When Zr2Ta2C3Si [Imm2, no. 44] is calculated with BEEF-vdW, the density of states within about 0.2 eV of the Fermi level is 0.283 states/eV per atom.

When CuNi4Zn5 [P4/mmm, no. 123] is calculated with DFT (LDA), the density of states within about 0.2 eV of the Fermi level is 0.338 states/eV per atom.

We ran DFT-PBEsol on Mg2ScZrAu2In2 [P-4m2, no. 115] and found that its density of states within about 0.2 eV of the Fermi level is 0.353 states/eV per atom, its shear modulus (Hill average) is 30.76 GPa, its Young's modulus (Hill average) is 83.01 GPa, its elastic constant C11 is 149.4 GPa, its elastic constant C12 is 48.43 GPa and its elastic constant C13 is 77.44 GPa.

We ran DFT (LDA) on PdInSb [P3m1, no. 156] and found that its density of states within about 0.2 eV of the Fermi level is 0.450 states/eV per atom and its mean Fermi velocity is 8.998 10⁵ m/s.

We ran DFT-PBEsol on SrYRu2Si2 [P4mm, no. 99] (in the unit cell of LaYRu2Si2) and found that its density of states within about 0.2 eV of the Fermi level is 0.743 states/eV per atom, its Drude plasma energy (mean over directions) is 2.792 eV, its Drude plasma energy (in the basal plane) is 2.667 eV, its Drude plasma energy (along c) is 3.028 eV, its resistivity times mean free path, ρλ (mean over directions) is 17.27 10⁻¹⁶ Ω m² and its resistivity times mean free path, ρλ (in the basal plane) is 18.31 10⁻¹⁶ Ω m².

We ran DFT (LDA) on CaAlF6 [Fm-3m, no. 225] (+0.75% [111] uniaxial strain) and found that its density of states within about 0.2 eV of the Fermi level is 1.274 states/eV per atom, its energy relative to the unstrained cell is 0.042 meV/atom and its uniaxial stress, positive in tension is 0.121 GPa.

When Ta2FeCoPt4 [Cmmm] is calculated with DFT-PBEsol, the density of states within about 0.2 eV of the Fermi level is 0.659 states/eV per atom, the spin polarisation near the Fermi level is -49.63 %, the shear modulus (Hill average) is 134.4 GPa, the Young's modulus (Hill average) is 346.4 GPa, the largest spin moment on one atom is 2.242 μB and the Poisson's ratio (Hill average) is 0.289.

When ScInSb2Te6 [R3m, no. 160] (in the unit cell of ScBiSb2Te6) is calculated with DFT (LDA), the density of states within about 0.2 eV of the Fermi level is 0.262 states/eV per atom.

We ran BEEF-vdW on ZrNb2C2 [R-3m] and found that its density of states within about 0.2 eV of the Fermi level is 0.294 states/eV per atom.

We ran DFT-r2SCAN on CoNi3 [R-3m] (+2.4% biaxial strain in the (0001) plane) and found that its density of states within about 0.2 eV of the Fermi level is 1.155 states/eV per atom, its mean Fermi velocity is 3.203 10⁵ m/s, its spin polarisation near the Fermi level is -75.62 %, its largest spin moment on one atom is 1.976 μB, its energy relative to the unstrained cell is 17.70 meV/atom and its mean in-plane stress, positive in tension is 10.18 GPa. Experiment gives unstrained CoNi3 (alloy, Fm-3m) an ordered moment of 1.9 μB (for Co, neutron diffuse scattering).

When BaRh2Sb2 [I4/mmm, no. 139] is calculated with DFT-HSE06, the density of states within about 0.2 eV of the Fermi level is 0.462 states/eV per atom, the shear modulus (Hill average) is 34.42 GPa, the Young's modulus (Hill average) is 88.27 GPa, the elastic constant C11 is 120.6 GPa, the elastic constant C12 is 49.24 GPa and the elastic constant C13 is 53.58 GPa.

We ran AM05 on TiTaCu2Ge4 [P4mm, no. 99] and found that its density of states within about 0.2 eV of the Fermi level is 0.205 states/eV per atom.

When Zr2AgCd [P4/mmm] (on the lattice of Zr2AgZn) is calculated with DFT-PBEsol (remark: doubtful), the density of states within about 0.2 eV of the Fermi level is 1.024 states/eV per atom.

We ran DFT (LDA) on Pt6CuSb [Fm-3m, no. 225] and found that its density of states within about 0.2 eV of the Fermi level is 0.704 states/eV per atom.

When WRu3Si2 [P4/mmm, no. 123] is calculated with HSEsol, the density of states within about 0.2 eV of the Fermi level is 0.251 states/eV per atom.

When LaScAsTe [R3m] is calculated with OFR2, the density of states within about 0.2 eV of the Fermi level is 0.682 states/eV per atom and the mean Fermi velocity is 2.860 10⁵ m/s.

We ran TPSS on B8 AlP (external pressure of 2 GPa) and found that its density of states within about 0.2 eV of the Fermi level is 0.127 states/eV per atom.

When ZrNb2WP4 [Pmm2] is calculated with OFR2, the density of states within about 0.2 eV of the Fermi level is 0.381 states/eV per atom.

When MgHfPtZn [F-43m] (-0.75% biaxial strain in the (001) plane) is calculated with LDA (VWN), the density of states within about 0.2 eV of the Fermi level is 0.461 states/eV per atom and the mean Fermi velocity is 4.290 10⁵ m/s.

When Mg2ScAu [F-43m, no. 216] is calculated with r2SCAN+SOC, the density of states within about 0.2 eV of the Fermi level is 0.448 states/eV per atom and the mean Fermi velocity is 3.664 10⁵ m/s.

We ran r2SCAN+rVV10 on ZrTiC [Pmmn] and found that its density of states within about 0.2 eV of the Fermi level is 0.657 states/eV per atom.

We ran r2SCAN+SOC on LaTaC2 [R-3m] and found that its density of states within about 0.2 eV of the Fermi level is 0.239 states/eV per atom and its mean Fermi velocity is 4.358 10⁵ m/s.

We ran optB88-vdW on Mg2Pd3Sn [P-3m1, no. 164] and found that its density of states within about 0.2 eV of the Fermi level is 0.353 states/eV per atom.

We ran AM05 on ScZr3Sn2 [P-4m2, no. 115] and found that its density of states within about 0.2 eV of the Fermi level is 0.905 states/eV per atom.